Simulation summary

Crystal  Space group  Theory  Mean atomic volume [Å3/atom]  observed
In₃La  Pm-3m, cubic  DFT-PBE  27.6  -
Cu₅Ni₂  C2/m, monoclinic  PET-OMat-S (machine-learned potential)  11.4  -
lanthanum indium oxide (LaInO₃)  R-3c, rhombohedral  DFT-PBEsol  13.9  LaInO3 (Pnma): volume = 13.97 Å³/atom (295 K, diffraction)
zinc-blende ZnS  F-43m  DFT-PBEsol  19.2  volume = 19.09 Å³/atom (diffraction)
WNi  P4/mmm  DFT-r2SCAN  13.1  -
PdPt3  Pm-3m  DFT-PBEsol  14.9  -
K2NiF4-type dipotassium manganese tetrafluoride  -  DFT-PBEsol  16.2  -
GaIn₅Se₄S₂  Cm, monoclinic  PET-OMat-S+D3(BJ) (machine-learned potential)  27.5  -